{"compound": "MgPbSnS₃", "space_group": "P3m1", "system": "Sn-site Al (site 1 of 2), substitution level 1/8", "method": "DFT (PBEsol)", "energy of substitution [eV]": -0.38}
{"compound": "A15 V₃Ni", "system": "Ni-site Al, substitution level 1/8", "method": "r²SCAN+rVV10", "mean density of states in a window of roughly ±0.4 eV centred on E_F [states/eV per atom]": 1.179}
{"compound": "Co₃Pd", "system": "(0001) thin film, about 8 Å thick, with copper in place of the outermost palladium", "method": "DFT (PBEsol)", "calculated energy gap [eV]": 0.00}
{"compound": "Na2UO4", "space_group": "Pbam", "system": "(100) surface, 8.5 Å film", "method": "HSE06 hybrid DFT", "calculated energy gap [eV]": 3.59}
{"compound": "MnAl", "space_group": "Pm-3m", "system": "(110) surface, 10.3 Å film", "method": "mBEEF", "mean density of states in a window of roughly ±0.2 eV centred on E_F [states/eV per atom]": 0.532, "spin polarization ratio near the Fermi energy [%]": -37.02, "maximum local spin moment [μ_B]": 3.850}
{"compound": "CoPdSb₂", "space_group": "P3̄m1", "method": "DFT-LDA", "mean density of states in a window of roughly ±0.4 eV centred on E_F [states/eV per atom]": 0.627}
{"compound": "FePdNi", "space_group": "I4mm", "method": "HSE06 hybrid DFT", "mean density of states in a window of roughly ±0.2 eV centred on E_F [states/eV per atom]": 0.444, "spin polarization ratio near the Fermi energy [%]": -52.20, "maximum local spin moment [μ_B]": 3.369}
{"compound": "Na2CdSnS4", "space_group": "I-4", "system": "(100) surface, 6.4 Å film", "method": "DFT (PBEsol)", "EA [eV]": 3.90}
{"compound": "Ag₃SF₂ (010) surface", "space_group": "Immm", "system": "9.8 Å thick", "method": "r²SCAN+SOC", "calculated energy gap [eV]": 0.00}
{"compound": "SnSb₂Te₄", "space_group": "R3̄m", "system": "Te-site I (3-fold site), substitution level 1/16", "method": "r²SCAN+rVV10", "lattice parameter along the a axis [Å]": 4.375, "unit cell dimension c [Å]": 41.79, "mean dopant-site bond length (CN = 3) [Å]": 3.217, "relative change in volume per atom [%]": 1.228}
{"compound": "NpCu₂Ge₂", "space_group": "I4/mmm", "method": "r2SCAN meta-GGA", "mean density of states in a window of roughly ±0.4 eV centred on E_F [states/eV per atom]": 0.678, "spin polarization ratio near the Fermi energy [%]": 65.48, "maximum local spin moment [μ_B]": 3.698, "experimental value": "ordered moment 1.2 μB (ThCr2Si2 type, for Np)"}
{"compound": "GeO₂ (100) surface", "space_group": "Pnma", "system": "4.8 Å thick", "method": "HSE06 hybrid DFT", "calculated energy gap [eV]": 4.52, "experimental value": "bulk GeO2 (rutile, P42/mnm): band gap 4.6 eV (single crystal, spectroscopic ellipsometry)"}
{"compound": "Sr₂P (001) surface", "space_group": "Fd3̄m", "system": "12.5 Å thick", "method": "r²SCAN+D3(BJ)", "calculated energy gap [eV]": 0.00}
{"compound": "MgTe", "space_group": "Pmmn", "method": "DFT-LDA", "remark": "doubtful: it includes the strain energy of another functional's geometry", "enthalpy of formation [eV atom⁻¹]": -0.76, "experimental value": "MgTe (phase not stated): formation enthalpy -50 kcal/mol, or -1.08 eV/atom (298 K)"}
{"compound": "Pb₂Ti₄O₉F₂", "space_group": "C2/m", "system": "neutral F vacancy, supercell size: 34 atoms, reference: pure elements", "method": "DFT (PBEsol)", "defect formation energy [eV]": 4.70}
{"compound": "Fe₄Ge", "space_group": "I4/m", "method": "HSE12s", "mean density of states in a window of roughly ±0.2 eV centred on E_F [states/eV per atom]": 0.309, "spin polarization ratio near the Fermi energy [%]": -40.97, "maximum local spin moment [μ_B]": 3.143}
{"compound": "RhCu₆Ag₂", "space_group": "Imm2", "method": "HSE06 hybrid DFT", "enthalpy of formation [eV atom⁻¹]": 0.07}
{"compound": "beta′-MoO₃", "system": "Mo-site La (site 2 of 2), substitution level 1/8", "method": "HLE17", "total spin moment m_s of the cell [μ_B]": 2.999, "maximum local spin moment [μ_B]": 0.782}
{"compound": "CrAl", "space_group": "Fd3̄m", "system": "Cr-site Mn, substitution level 1/16", "method": "PBEsol+DMFT", "largest persistent d-electron local moment in the paramagnet [μ_B]": 0.707, "largest instantaneous d-shell moment m_inst [μ_B]": 2.268}
{"compound": "ordered In₀.₄Al₀.₆As₀.₄Sb₀.₆", "space_group": "Cm", "system": "As-site Sn (next to 1 Al and 3 In), substitution level 1/6", "method": "DFT (PBEsol)", "remark": "doubtful", "energy of substitution [eV]": 1.33}
{"compound": "Ac₂SiBr₂", "system": "neutral Ac vacancy in a sheet, 35-atom host supercell", "method": "r2SCAN meta-GGA", "remark": "doubtful", "total spin moment m_s of the cell [μ_B]": 1}
{"compound": "Ta₂MoN₃ (112̄0) surface", "space_group": "P6̄m2", "system": "4.4 Å thick", "method": "HISS", "work function Φ [eV]": 4.12}
{"compound": "Mg4ZnSe5", "space_group": "R3m", "system": "(11-20) surface, 8.3 Å film", "method": "r2SCAN meta-GGA", "valence band maximum below the vacuum level [eV]": 6.33}
{"compound": "CaNi₈", "space_group": "I4/mmm", "system": "neutral Ni vacancy (next to 1 Ca and 11 Ni), 27-atom host supercell", "method": "DFT (PBEsol)", "mean density of states in a window of roughly ±0.4 eV centred on E_F [states/eV per atom]": 1.607, "spin polarization ratio near the Fermi energy [%]": -52.98, "total spin moment m_s of the cell [μ_B]": 10.7, "maximum local spin moment [μ_B]": 0.583}